tetragonal Mn₂Fe₅Zn (I4/mmm, tetragonal)
functional: DFT-PBEsol
remark: doubtful
elastic tensor component C13: 146.3 GPa
elastic tensor component C33: 245.3 GPa
elastic tensor component C44: 151.6 GPa
largest single-site spin moment (m_max): 2.355 μ_B
Poisson's ratio from the Hill-averaged bulk and shear moduli: 0.267
longitudinal sound velocity vl (polycrystalline): 6.168 km/s

orthorhombic KAlSeTe (I2₁2₁2₁, orthorhombic)
functional: DFT-r2SCAN
cell length a: 7.301 Å
cell length b: 7.629 Å
unit cell dimension c: 9.391 Å
density: 3.462 g/cm³
average distance from each atom to its closest neighbor: 2.688 Å

trigonal Ga₂TeSe (P3̄m1, trigonal)
functional: HSE06+D3
theoretical lowest direct band-gap energy E_dir: 0.983 eV
lab value: GaTe0.5Se0.5 (alloy, monoclinic, C2/m): band gap = 1.8 eV (nanostructure, photoluminescence)

orthorhombic Pb₃CdSe₄ (Amm2, orthorhombic)
functional: rev-vdW-DF2
formation enthalpy: -0.5 eV per atom

cubic carbon diselenide (Pa3̄, cubic)
functional: SCAN+rVV10
hole eff. mass (directional harmonic avg.): 1.156 mₑ

TiAuIn2 (P4/mmm)
functional: PBEsol+DMFT
highest long-lived on-site d-electron moment in the paramagnetic (PM) phase: 0.270 μ_B
max. d-shell μ_inst: 1.713 μ_B
quasiparticle mass enhancement 1/Z: 1.234

trigonal Pb₅HgSeTe₅ (P3m1, trigonal)
functional: DFT-r2SCAN
formation enthalpy: -0.4 eV per atom

monoclinic Y₂ZnPtO₆ (C2/m, monoclinic)
functional: DFT-PBEsol
mean atomic volume: 12 Å³ per atom

Cu4Pd3Sn3 (P3m1)
functional: DFT-PBEsol
remark: doubtful
DOS near EF (about ±0.2 eV): 0.464 states/eV per atom

triclinic C₁₀H₄N₂S₂ (P1̄, triclinic), at 2 GPa
functional: HSE06+D3(BJ)
electron band mass: 1.76 mₑ

orthorhombic Cu₂TiSe₂Te (Imm2, orthorhombic), biaxially strained by +1.5% in the (001) plane
functional: DFT-PBEsol
remark: doubtful: the gap is so narrow that the bands may be inverted
electron band mass: 2.57 mₑ

Hg2SSe (R3m), R3m order with 38% unlike pairs
functional: DFT-PBEsol
formation enthalpy: -0.2 eV per atom

hexagonal TaAg₃ (P6̄m2, hexagonal)
functional: TM
DOS near EF (about ±0.2 eV): 0.497 states/eV per atom
Fermi-surface average of vF: 5.957 10⁵ m/s

tetragonal U₂Pd₂Sn (P4/mbm, tetragonal)
functional: HSE12
DOS near EF (about ±0.2 eV): 0.496 states/eV per atom
spin polarization around the Fermi energy: 8.11 %
largest single-site spin moment (m_max): 1.998 μ_B
lab value: ordered moment = 1.89 μB (for U)

cubic perovskite LaCuO₃, at 16 GPa
functional: HSE12s
DOS near EF (about ±0.2 eV): 0.163 states/eV per atom

hexagonal BaRh₃Ge₂ (P6/mmm, hexagonal)
functional: DFT-PBEsol
elastic tensor component C44: 80.48 GPa
Poisson's ratio from the Hill-averaged bulk and shear moduli: 0.274
longitudinal sound velocity vl (polycrystalline): 5.143 km/s
polycrystalline transverse sound velocity: 2.869 km/s
Debye temperature from elastic constants: 363.9 K

tetragonal CuInBr₄ (I4̄, tetragonal)
functional: DFT-r2SCAN
formation enthalpy: -0.9 eV per atom

trigonal SnVS₂Se₂ (P3̄m1, trigonal)
functional: r2SCAN+rVV10
formation enthalpy: -0.7 eV per atom

rhombohedral BaLa₂Ir (R3̄m, rhombohedral)
functional: DFT-r2SCAN
remark: doubtful
Fermi-surface average of vF: 3.103 10⁵ m/s

monoclinic PdHF₆ (C2/m, monoclinic), biaxially strained by -0.75% in the (001) plane
functional: r2SCAN+D3(BJ)
remark: doubtful: the average over energy may be far from the value at the Fermi level itself, and can even change the other way
DOS near EF (about ±0.2 eV): 0.663 states/eV per atom

RbLiAg2Se2 (C2/m)
functional: DFT-PBEsol
static k value: 9

HfZrOsCo (F-43m)
functional: r2SCAN+rVV10
DOS near EF (about ±0.2 eV): 0.368 states/eV per atom
Fermi-surface average of vF: 4.762 10⁵ m/s
spin polarization around the Fermi energy: 55.34 %
largest single-site spin moment (m_max): 1.493 μ_B

MgZn7O8 (P3m1)
functional: DFT-r2SCAN
formation enthalpy: -1.8 eV per atom

monoclinic SrCaFeN₂ (C2/m, monoclinic), uniaxially strained by -2.25% along [100]
functional: DFT-HSE06
total magnetic moment per atom: 0.0 μ_B/atom

orthorhombic Y₂ScInN₄ (Cmmm, orthorhombic)
functional: DFT-HSE06
theoretical bandgap energy: 1.9 eV

tetragonal Hf₂Ni₂AlAs (I4̄2d, tetragonal), uniaxially strained by -1% along [001]
functional: DFT-r2SCAN
remark: doubtful
electron band mass: 0.66 mₑ

monoclinic CuPtCo₂O₄ (P2/c, monoclinic), at 6 GPa
functional: DFT-r2SCAN
cell length a: 6.047 Å
cell length b: 5.569 Å
unit cell dimension c: 4.829 Å
density: 9.331 g/cm³
average distance from each atom to its closest neighbor: 1.891 Å
minimum first-shell coordination distance d_min of Cu: 1.908 Å

monoclinic SnZnO₂ (P2₁/m, monoclinic)
functional: HSE06@PBE
theoretical bandgap energy: 1.6 eV

monoclinic Cu₂SrCaMg₂Si₂N₆ (C2, monoclinic)
functional: DFT-PBEsol
electron band mass: 0.42 mₑ

rhombohedral Zn₃InAlS₆ (R3, rhombohedral), cell parameters taken from Zn₃InAlSe₆
functional: DFT (LDA)
electron band mass: 0.20 mₑ

trigonal BaIrRhO₆ (P312, trigonal), at 4 GPa
functional: LAK
remark: doubtful: the average over energy may be far from the value at the Fermi level itself, and can even change the other way
DOS near EF (about ±0.2 eV): 0.371 states/eV per atom

monoclinic BiTaS₄ (P2/m, monoclinic)
functional: rVV10
remark: without LO-TO splitting
highest phonon wavenumber at q = 0 (without LO–TO splitting): 331 cm^-1